[GGA-PBEsol] tetragonal ordered Hg0.5Zn0.5Te in #122: minimum optical phonon frequency ω_min at the Γ point (imaginary modes negative) = 27.84 1/cm, Tr(κL)/3 at room temperature = 2.021 W/m·K, κ_lat ⊥ c at room temperature = 1.996 W/m·K, isotopically pure lattice thermal conductivity κ_pure at room temperature, averaged over x, y and z = 2.032 W/m·K
[WC] delafossite LaCuO2 in R-3m, +1% uniaxial strain along [11-20] (remark: without LO-TO splitting): highest Γ-point phonon frequency = 642 1/cm [measured: unstrained LaCuO2 (3-layer polytype, R-3m): highest zone-centre phonon 652 cm⁻¹ (powder, Raman)]
[HSEsol] Ti2NiAl8 in P4/mmm: DOS within ~0.4 eV of EF = 0.361 states/eV per atom
[LAK] cuprite (Cu2O): theoretical bandgap energy = 0.95 eV [measured: band gap 2.17 eV (0 K)]
[PET-OMat-S (machine-learned potential)] hcp Ag: volume = 17.8 Å3/atom [measured: volume 17.81 Å³/atom (diffraction)]
[HISS] cubic Gd3ScO in #221, (001) biaxial strain, ε = +2.4% (remark: not the ground state): net spin moment = 4.97 μ_B/atom
[HISS] monoclinic KNaYScS4 in #10: theoretical bandgap energy = 3.47 eV
[r²SCAN] LaZrBiO6 in P312: theoretical smallest direct gap = 2.531 eV
[HSE06+D3] COTe in R3m: crystal density = 2.852 g/cm^3, avg. NN distance rNN = 1.413 Å, avg. 1NN shell distance (Te site) = 1.926 Å
[r²SCAN] MgCdIn4O8 in F-43m: length of lattice vector a = 9.081 Å, crystal density = 6.422 g/cm^3, avg. NN distance rNN = 2.132 Å
[HSE] tetragonal ScCuMnGe2 in #119, lattice fixed to that of YCuMnGe2: theoretical bandgap energy = 0.00 eV
[r²SCAN] tetragonal BaCaSr4In2O2 in #139, +1.12% shear deformation between [001] and [100] (remark: without LO-TO splitting): highest Γ-point phonon frequency = 303 1/cm
[rev-vdW-DF2] tetragonal Au3InSb2 in #139: minimum optical phonon frequency ω_min at the Γ point (imaginary modes negative) = 18.22 1/cm
[r²SCAN] monoclinic KNa2PO3S in #8: volume = 16.4 Å3/atom
[HSE] tetragonal ZnTl2 in #140: DOS within ~0.2 eV of EF = 0.367 states/eV per atom
[PET-OMat-S+D3(BJ) (machine-learned potential)] ZnIn3AsTe4 in P1: minimum optical phonon frequency ω_min at the Γ point (imaginary modes negative) = 51.38 1/cm
[HSE] ScAsS2 in P1: theoretical smallest direct gap = 2.049 eV, directionally averaged hole effective mass (harmonic mean) = 0.800 m₀
[r²SCAN] rhombohedral CaGeTe2 in #166, at 2 GPa: length of lattice vector a = 4.308 Å, unit cell dimension c = 21.46 Å, crystal density = 5.315 g/cm^3, avg. NN distance rNN = 3.031 Å, minimum first-shell distance around Ca = 3.133 Å, longest Ca–neighbour distance in the first coordination sphere = 3.133 Å
[SevenNet-0 (machine-learned potential)] Sc2Ga2InN5 in Immm: ΔHf = -0.73 eV atom⁻¹
[HISS] cubic Ca6HfO8 in #225: theoretical smallest direct gap = 6.736 eV
[MACE-MPA-0 (machine-learned potential)] SrSn3O4 in P-62c: volume = 19.0 Å3/atom
[r²SCAN] Pt4Sb in I4/m: DOS within ~0.2 eV of EF = 0.756 states/eV per atom
[GGA-PBEsol] GaAl3P3N in Pmm2 (remark: doubtful): mean electronic dielectric constant ε∞ = 9.274, isotropically averaged refractive index n(λ → ∞) = 3.045
[PET-OMat-S (machine-learned potential)] trigonal TaTiSiC3 in #156 (remark: without LO-TO splitting): highest Γ-point phonon frequency = 687 1/cm